- Cs2NaFeF6 (Fm-3m, cubic), -4.5% (001) biaxial strain, out-of-plane dimension fixed: DFT-PBEsol net magnetic moment μ 0.5 μB/atom
- NiPt (R-3m), at 1.5 GPa: DFT-PBE net magnetic moment μ 0.5 μB/atom; vs measured: Ni0.5Pt0.5 (alloy, Fm-3m) at ambient pressure: saturation moment per atom 0.22 μB (average moment per atom)
- VTa2NbO8 (Cmmm, orthorhombic), -2% (010) biaxial strain: DFT-PBEsol net magnetic moment μ 0.2 μB/atom
- Fe4Co3Pt (Cmmm, orthorhombic), under uniaxial strain of -1% in the [010] direction: DFT-PBEsol net magnetic moment μ 2.0 μB/atom
- KFe2As2 (I4/mmm, tetragonal): DFT-PBE net magnetic moment μ 0.3 μB/atom
- MnCoNi2 (Pmmm, orthorhombic), -2.4% (001) biaxial strain: DFT-r2SCAN (remark: not the ground state) net magnetic moment μ 1.7 μB/atom
- Fe7Ni (C2/m), +2% biaxial strain in the (001) plane: WC net magnetic moment μ 2.0 μB/atom
- FeNi3 (Pm-3m, cubic), lattice parameters set to FePd3 values: DFT-PBE net magnetic moment μ 1.3 μB/atom; vs measured: unstrained Fe0.25Ni0.75 (alloy, Fm-3m): saturation moment per atom 1.15 μB (single crystal, 300 K, disordered, volume magnetization)
- Fe3MnPt3Ni5 (Pmmm, orthorhombic): revPBE net magnetic moment μ 1.4 μB/atom
- Li2FeTe2 (P-4m2, tetragonal), +1% (001) biaxial strain, out-of-plane dimension fixed: DFT-r2SCAN (remark: not the ground state) net magnetic moment μ 0.8 μB/atom
- FeCoPt (I4mm, tetragonal), lattice parameters set to FeCoNi values: DFT (LDA) net magnetic moment μ 0.4 μB/atom
- CdI2-type CoBr2: LDA (VWN) net magnetic moment μ 1.0 μB/atom
- WCo (Pm-3m, cubic): WC net magnetic moment μ 0.0 μB/atom
- NiO, sheet, on the lattice of SnO: DFT-PBEsol net magnetic moment μ 0.3 μB/atom
- Mn6AlBSb (P-6, hexagonal): DFT (LDA) net magnetic moment μ 1.0 μB/atom
- FeNbAs2Cl2 (P-6m2, hexagonal): DFT (LDA) net magnetic moment μ 0.0 μB/atom
- FeCo2Pd (P4/mmm): DFT-PBEsol net magnetic moment μ 1.6 μB/atom
- MnFeCo2Ni4 (Pmm2): optB86b-vdW net magnetic moment μ 1.3 μB/atom
- MgMnTe2 (P-4m2, tetragonal), under uniaxial strain of +2.4% in the [001] direction: r2SCANh net magnetic moment μ 0.0 μB/atom
- Co3Pd2BiAs (Fd-3m, cubic): DFT-PBE net magnetic moment μ 0.4 μB/atom
- CrNbS4 (Cmmm): DFT-PBEsol net magnetic moment μ 0.4 μB/atom
- BiFe2SbO6 (Cm, monoclinic): DFT-PBE net magnetic moment μ 1.0 μB/atom
- RuCoRh (P3m1, trigonal): DFT-PBE net magnetic moment μ 0.5 μB/atom
- Ca2RuTaO6 (I4/m): DFT-r2SCAN net magnetic moment μ 0.1 μB/atom
- Co4B3 (C2/c, monoclinic), +1% uniaxial deformation along [001], cell otherwise fixed: DFT-PBE net magnetic moment μ 0.2 μB/atom
- Sr3NiIrO6 (R-3c, rhombohedral): DFT-PBEsol net magnetic moment μ 0.1 μB/atom
- Ti4CrFe2Ir (R3m, rhombohedral): DFT-r2SCAN net magnetic moment μ 0.1 μB/atom
- MnFe2Pd3 (P4/mmm, tetragonal): SCAN net magnetic moment μ 1.9 μB/atom
- CrO (P42/mmc, tetragonal), -0.8% (001) biaxial strain: SCAN net magnetic moment μ 0.0 μB/atom
- VCr3O6 (R3, rhombohedral): DFT-r2SCAN net magnetic moment μ 0.1 μB/atom
- Na2Cr2O3F2 (C2/m, monoclinic): PBE+U net magnetic moment μ 0.7 μB/atom
- Li2Ti7Cr2O19 (C2/m, monoclinic): DFT-r2SCAN net magnetic moment μ 0.0 μB/atom